Computed values

Pb2CdS2Se [Cm], (001) biaxial strain, ε = +2% by mBEEF -> volume 29.2 Å³/atom
MgO [P63/m] by DFT (LDA) -> volume 13.8 Å³/atom; vs expt.: MgO (Fm-3m): volume = 9.34 Å³/atom (296 K, diffraction)
La2Cu [R-3m] by DFT-PBEsol -> volume 27.2 Å³/atom
Pt3Ni2 [C2/m] by DFT (r2SCAN) -> volume 13.6 Å³/atom
InGa3As4 [Pmm2], (010) biaxial strain, ε = +0.5% by HISS -> volume 23.9 Å³/atom
Cu2HgSiSSe3 [Cm] by DFT (r2SCAN) -> volume 21.6 Å³/atom
Rb2LiOCl [P4/mmm] by DFT (r2SCAN) -> volume 24.0 Å³/atom
Ti4FeNi [P4/mmm] by DFT-PBEsol -> volume 13.9 Å³/atom
Sr3Ca3As4P2 [P-62m] by DFT-PBEsol -> volume 26.9 Å³/atom
Zr5In [Cmmm] by PET-OMat-S (machine-learned potential) -> volume 22.8 Å³/atom
GeSi7 [P-4m2], (001) biaxial strain, ε = +3% by GFN1-xTB (tight binding) -> volume 22.9 Å³/atom
cristobalite-type AlPO4 [I-4], (001) biaxial strain, ε = -1% by DFT (LDA) -> volume 15.1 Å³/atom; vs expt.: unstrained AlPO4 (P3121): volume = 12.89 Å³/atom (diffraction)
Zn3CoN [P4/mmm], uniaxial [001] strain of -2% by DFT-PBEsol -> volume 12.3 Å³/atom
ZrTiAg [I4mm], uniaxial [100] strain of +1% by hybrid DFT (HSE06) -> volume 19.3 Å³/atom
Zn2SSe [I-42d], (110) biaxial strain, ε = -0.5% by DFT (r2SCAN) -> volume 21.0 Å³/atom
Fe5Ge [Cmmm] by hybrid DFT (HSE06) -> volume 12.8 Å³/atom
Cd4ZnS2Se3 [Imm2] by PET-OMat-S (machine-learned potential) -> volume 27.0 Å³/atom
CaZnGa2Al [I-4m2] by PET-OMAD-S (machine-learned potential) -> volume 18.8 Å³/atom
Mg6ZnS2Se5 [R3m] by DFT (r2SCAN) -> volume 24.7 Å³/atom
Cu3Au-type VPt3, uniaxial [001] strain of -3% by MEAM (force field) -> volume 14.3 Å³/atom; vs expt.: unstrained VPt3 (Pm-3m): volume = 14.59 Å³/atom (diffraction)
SiS2 [P3221], at 4.5 GPa by DFT (r2SCAN) -> volume 19.7 Å³/atom; vs expt.: SiS2 (I-42d) at ambient pressure: volume = 21.34 Å³/atom (diffraction)
SrBaO4 [C2/m] by DFT-PBEsol -> volume 14.8 Å³/atom
B5N4Sb [Imm2] by DFT-PBEsol -> volume 7.9 Å³/atom
AgPbSeF [P4/nmm], -1% biaxial strain in the (001) plane by N12 -> volume 19.6 Å³/atom